First-principles data

ScAlN<sub>2</sub> (#156) (on the lattice of ScGaN2) was studied in HSE06, where its calculated smallest valence-to-conduction band gap at the same k-point equals 4.406 eV. Be (beryllium) (#194) (+2.4% uniaxial strain along [0001]) was studied in r2SCAN, where its atomic volume equals 8.1 A^3/atom. Experimentally, unstrained Be (P63/mmc) has a volume of 8.11 Å³/atom (diffraction).